Within DFT-PBEsol, Hf₂ZrSiO₈ [Pmm2] is found to have a mass per unit volume of 8.008 g/cm^3, an average nearest-neighbor distance of 1.978 angstrom, a lattice parameter a of 3.452 angstrom, a b of 3.468 angstrom, a c-axis lattice parameter of 10.47 angstrom and an average nearest-neighbor distance at the 4-coordinate Si site of 1.906 angstrom.

Within DFT-PBE, Nb₄TiN₅ [I4/mmm] is found to have a mass per unit volume of 7.677 g/cm^3, an average nearest-neighbor distance of 2.157 angstrom, a lattice parameter a of 3.095 angstrom, a c-axis lattice parameter of 22.10 angstrom and an average nearest-neighbor distance at the 6-coordinate Ti site of 2.147 angstrom.

Within DFT-r2SCAN, L12 HfRh₃ ((001) plane strained biaxially by -3.6%) is found to have a mass per unit volume of 13.97 g/cm^3, an average nearest-neighbor distance of 2.669 angstrom, a minimum first-shell distance around Hf of 2.669 angstrom, a longest Hf–X distance (X = first-shell neighbor) of 2.774 angstrom and a perpendicular strain ε_⊥ along the (001) normal of 3.828 %.

Within DFT-PBEsol, SnNiTe₂ [R-3m] is found to have a mass per unit volume of 7.740 g/cm^3, an average nearest-neighbor distance of 2.752 angstrom, a lattice parameter a of 3.926 angstrom, a c-axis lattice parameter of 20.86 angstrom and an average nearest-neighbor distance at the 6-coordinate Sn site of 3.119 angstrom.

Within DFT-r2SCAN, Be₂Ge [Fm-3m] is found to have a mass per unit volume of 3.917 g/cm^3, an average nearest-neighbor distance of 2.320 angstrom, a lattice parameter a of 5.357 angstrom and an average nearest-neighbor distance at the 8-coordinate Ge site of 2.320 angstrom.

Within DFT-PBE, Ru₆BSi₂ [P-62m] is found to have a mass per unit volume of 9.889 g/cm^3, an average nearest-neighbor distance of 2.350 angstrom, a lattice parameter a of 6.818 angstrom, a c-axis lattice parameter of 2.809 angstrom and an average Ru-site bond length (first coordination sphere) of 2.629 angstrom.

Experimentally, SnO (P4/nmm) has a density of 6.45 g/cm³ (given as specific gravity). Within DFT-PBE, stannous oxide (SnO) [Fm-3m] is found to have a mass per unit volume of 6.673 g/cm^3, an average nearest-neighbor distance of 2.559 angstrom, a lattice parameter a of 5.118 angstrom and an average nearest-neighbor distance at the 6-coordinate Sn site of 2.559 angstrom.

Within DFT-PBEsol, AgBPb [P6₃/mmc] is found to have a mass per unit volume of 9.633 g/cm^3, an average nearest-neighbor distance of 2.556 angstrom, a lattice parameter a of 3.974 angstrom, a c-axis lattice parameter of 8.214 angstrom and an average nearest-neighbor distance at the 3-coordinate Pb site of 2.294 angstrom.

PbZnSeTe [P3m1] was studied in DFT-PBE, where its mass per unit volume equals 5.719 g/cm^3, its average nearest-neighbor distance equals 2.674 angstrom, its lattice parameter a equals 4.411 angstrom, its c-axis lattice parameter equals 8.256 angstrom and its average nearest-neighbor distance at the 4-coordinate Zn site equals 2.648 angstrom.

Experimentally, unstrained WO3 (P21/c) has a density of 7.16 g/cm³ (crystalline, approximate). Within DFT-PBE, tungstic oxide (WO₃) [Pm-3m] ((001) plane strained biaxially by -1%) is found to have a mass per unit volume of 6.959 g/cm^3, an average nearest-neighbor distance of 1.903 angstrom, a minimum first-shell distance around W of 1.898 angstrom, a longest W–X distance (X = first-shell neighbor) of 1.920 angstrom and a perpendicular strain ε_⊥ along the (001) normal of 0.142 %.

ZrTi₃N₄ [Pm-3m] (+1% uniaxial strain parallel to [001]) was studied in DFT-PBEsol, where its mass per unit volume equals 5.972 g/cm^3, its average nearest-neighbor distance equals 2.154 angstrom, its minimum first-shell distance around Ti equals 2.154 angstrom, its longest Ti–X distance (X = first-shell neighbor) equals 2.180 angstrom and its mean strain normal to the load axis equals -0.211 %.

When Ni (P63/mmc) is measured, a = 2.49 Å (α, hcp). When Ni (fcc, Fm-3m) is measured, the density is 8.9 g/cm³ (298 K). hcp Ni [P63/mmc] was studied in DFT-PBE, where its mass per unit volume equals 8.940 g/cm^3, its average nearest-neighbor distance equals 2.482 angstrom, its lattice parameter a equals 2.482 angstrom, its c-axis lattice parameter equals 4.087 angstrom and its shortest interatomic distance involving Ni equals 2.482 angstrom.

CuCoAl2 [I4/mmm] was studied in DFT-PBEsol, where its mass per unit volume equals 6.052 g/cm^3, its average nearest-neighbor distance equals 2.469 angstrom, its lattice parameter a equals 4.040 angstrom, its c-axis lattice parameter equals 11.87 angstrom and its average nearest-neighbor distance at the 8-coordinate Cu site equals 2.507 angstrom.

Within DFT-PBE, CuAgCl₂ [P4/mmm] is found to have a mass per unit volume of 5.088 g/cm^3, an average nearest-neighbor distance of 2.702 angstrom, a lattice parameter a of 3.826 angstrom, a c-axis lattice parameter of 5.403 angstrom and an average nearest-neighbor distance at the 6-coordinate Cu site of 2.704 angstrom.

AuLi₂AsS₄ [P-42m] was studied in DFT-PBEsol, where its mass per unit volume equals 4.215 g/cm^3, its average nearest-neighbor distance equals 2.291 angstrom, its lattice parameter a equals 5.448 angstrom, its c-axis lattice parameter equals 5.495 angstrom and its average nearest-neighbor distance at the 4-coordinate Li site equals 2.407 angstrom.

Within DFT-PBEsol, V₂MnNi [P4/mmm] is found to have a mass per unit volume of 7.729 g/cm^3, an average nearest-neighbor distance of 2.458 angstrom, a lattice parameter a of 2.888 angstrom, a c-axis lattice parameter of 5.552 angstrom and an average nearest-neighbor distance at the 8-coordinate Ni site of 2.492 angstrom.

Within DFT-PBEsol, Mg3NiC4 [Immm] is found to have a mass per unit volume of 3.549 g/cm^3, an average nearest-neighbor distance of 1.809 angstrom, a lattice parameter a of 3.316 angstrom, a b of 4.323 angstrom, a c-axis lattice parameter of 11.73 angstrom and an average Mg-site bond length (first coordination sphere) of 2.323 angstrom.

L12 Pt₃Ag [Pm-3m] ((110) plane strained biaxially by +1%) was studied in DFT-PBEsol, where its mass per unit volume equals 18.63 g/cm^3, its average nearest-neighbor distance equals 2.760 angstrom, its minimum first-shell distance around Ag equals 2.760 angstrom, its longest Ag–X distance (X = first-shell neighbor) equals 2.814 angstrom and its perpendicular strain ε_⊥ along the (110) normal equals -0.936 %.

LuGaAl2O6 [Cm] was studied in DFT-PBEsol, where its mass per unit volume equals 5.849 g/cm^3, its average nearest-neighbor distance equals 1.832 angstrom, its lattice parameter a equals 12.49 angstrom, its b equals 3.125 angstrom, its c-axis lattice parameter equals 5.877 angstrom and its lattice angle β of the conventional cell equals 102.3 deg.

Within DFT-PBE, Mg₄TeSe₃ [R3m] is found to have a mass per unit volume of 3.340 g/cm^3, an average nearest-neighbor distance of 2.618 angstrom, a lattice parameter a of 4.326 angstrom, a c-axis lattice parameter of 42.48 angstrom and an average nearest-neighbor distance at the 4-coordinate Te site of 2.760 angstrom.

SnSi₃O₈ [C2/m] was studied in DFT-PBEsol, where its mass per unit volume equals 5.148 g/cm^3, its average nearest-neighbor distance equals 1.812 angstrom, its lattice parameter a equals 8.600 angstrom, its b equals 5.687 angstrom, its c-axis lattice parameter equals 4.367 angstrom and its lattice angle β of the conventional cell equals 91.54 deg.

Sn₅Ge₃ [P-43m] ((001) plane strained biaxially by -1.2%) was studied in DFT-PBEsol, where its mass per unit volume equals 5.664 g/cm^3, its average nearest-neighbor distance equals 2.670 angstrom, its minimum first-shell distance around Sn equals 2.656 angstrom, its longest Sn–X distance (X = first-shell neighbor) equals 2.768 angstrom and its perpendicular strain ε_⊥ along the (001) normal equals 1.154 %.

HfZrV₂Si₄ [Pmm2] was studied in DFT-r2SCAN, where its mass per unit volume equals 6.430 g/cm^3, its average nearest-neighbor distance equals 2.531 angstrom, its lattice parameter a equals 3.551 angstrom, its b equals 7.317 angstrom, its c-axis lattice parameter equals 4.810 angstrom and its average nearest-neighbor distance at the 10-coordinate V site equals 2.692 angstrom.

As measured, TiFe (Pm-3m) has a density of 6.5 g/cm³ (298 K, as-cast) and a = 2.976 Å. TiFe [Pm-3m] was studied in DFT-PBE, where its mass per unit volume equals 6.709 g/cm^3, its average nearest-neighbor distance equals 2.555 angstrom, its lattice parameter a equals 2.950 angstrom and its average nearest-neighbor distance at the 8-coordinate Fe site equals 2.555 angstrom.